First-principles data

Compound & Symmetry & System & Theory & Calculated band gap [eV] & lab value \\
\hline
tetragonal LiLaTi2O6 & No. 121 & - & PBEsol0 & 4.25 & - \\
tetragonal LuTaO4 & No. 119 & - & PBE0 & 4.81 & - \\
trigonal GeSc2Sb2Te7 & No. 156 & - & DFT (LDA) & 0.28 & - \\
BSCCO-2212 (Bi2Sr2CaCu2O8) & No. 139 & at 3 GPa & optB88-vdW & 0.00 & - \\
trigonal ScIn2YN4 & No. 156 & -1.5% isotropic strain within the (11-20) plane & DFT-HSE06 & 1.77 & - \\
antiperovskite Co3SnC & - & +2.4% isotropic strain within the (001) plane & DFT (LDA) & 0.00 & - \\
spinel CdAl2O4 & - & uniaxial strain ε = +0.8% along [001] & HSE06@PBE & 4.39 & - \\
Sr2SnRuO6 & I4/m & - & AM05 & 0.00 & - \\
Ir2NiSi6 & I4/mmm & - & LDA (VWN) & 0.00 & - \\
TiNbCN & R3m & - & r2SCAN+rVV10 & 0.00 & - \\
cubic CsSrF3 & No. 221 & - & HSE06@PBE & 8.53 & - \\
tetragonal SrAl2HfO6 & No. 123 & - & HSE06@PBE & 3.96 & - \\
hexagonal Y2SSe2 & No. 187 & +1% isotropic strain within the (0001) plane & HSE06@PBE & 1.85 & - \\
trigonal ordered AlSe0.25S0.75 & No. 156 & - & DFT-r2SCAN & 1.60 & - \\
orthorhombic ordered In0.4Ga0.6Sb & No. 44 & uniaxial strain ε = -3.6% along [100] & DFT-PBEsol & 0.00 & unstrained In0.4Ga0.6Sb (alloy, F-43m): band gap = 0.4 eV (polycrystal, 300 K, electrical and optical) \\
trigonal SnPt2S3Se3 & No. 156 & uniaxial strain ε = +1.5% along [11-20] & PBE0@PBE & 1.38 & - \\
orthorhombic MoNbSi4 & No. 38 & - & LAK & 0.00 & - \\
hexagonal LiBr & No. 194 & - & PBE+D3(BJ) & 5.29 & LiBr (rock salt, Fm-3m): band gap = 7.6 eV (mostly low-temperature values) \\
trigonal ordered Sn0.2Si0.8C & No. 156 & - & DFT-PBEsol & 0.88 & - \\
Zr3O & P6322 & - & DFT-PBE & 0.00 & - \\
trigonal ordered MoS1.5Se0.5 & No. 156 & - & HSE06@PBE & 1.17 & MoS1.5Se0.5 (alloy, P63/mmc): optical gap = 1.79 eV (1 layer, photoluminescence) \\
orthorhombic ordered Ta0.5Nb0.5WS4 & No. 65 & strained +1.5% in shear between [001] and [100] & GFN1-xTB (tight binding) & 0.00 & - \\
rhombohedral KNbO3 & No. 160 & - & HSE06@PBE & 4.03 & - \\
monoclinic RbO3Cl & No. 11 & - & HSE06@PBE & 7.22 & - \\
cubic Hg3PO4I & No. 198 & - & DFT-PBE & 1.89 & - \\
Hf2Se3Te & P-3m1 & P-3m1 order with 25% unlike pairs & r2SCAN+rVV10 & 0.00 & - \\
trigonal ordered In0.25Ga0.75Se0.75S0.25 & No. 156 & - & GW (G0W0@PBEsol) & 1.46 & - \\
monoclinic HfIr2NiSi4 & No. 6 & +1.6% isotropic strain within the (010) plane & DFT-PBEsol & 0.00 & - \\
A-type Lu2O3 & P-3m1 & +1.5% biaxial strain in the (0001) plane, other dimensions held & DFT-PBEsol & 3.62 & unstrained Lu2O3 (cubic, Ia-3): band gap = 5.8 eV \\
stishovite (SiO2) & - & - & DFT (LDA) & 5.27 & optical gap = 8.75 eV (single crystal, 290 K, optical absorption threshold) \\
trigonal SnSi5C6 & No. 156 & uniaxial strain ε = -4.5% along [0001] & DFT-PBEsol & 0.68 & - \\
tetragonal LiAlCl4 & No. 115 & - & PBE+D3 & 1.63 & - \\